PBE0@PBE run on Na2ClBr (space group R-3m) finished: calculated smallest direct gap = 6.090 eV
GGA-PBE run on KBa4Sb3O (space group I4/mcm) finished: lattice constant a = 8.933 Å, lattice constant c = 16.74 Å, density = 4.823 g/cm³, mean distance to the nearest neighbour = 2.877 Å [experiment: a = 8.824, c = 16.594 Å]
PBE+D3(BJ) run on AlB5As6 (space group Amm2), at 1 GPa (remark: doubtful) finished: density of states within about 0.4 eV of the Fermi level = 0.085 states/eV per atom
LDA run on ordered Ge0.25Si0.75O2 (space group Immm) finished: mean electron effective mass = 0.46 electron masses